Computed values

[PBEsol] Sn4Ni3Pd (Pm), +3% biaxial strain in the (100) plane: V/N = 17 A^3/atom
[SevenNet-0 (machine-learned potential)] FeLaSi (P4/nmm): V/N = 20 A^3/atom
[PBE] Ni2In3 (P-3m1): V/N = 18 A^3/atom [expt.: volume 17.65 Å³/atom (diffraction)]
[rigid-ion Morse (force field)] TiSiO4 (Cmmm): G_H = 128.7 GPa, Hill-averaged Young's modulus = 332.8 GPa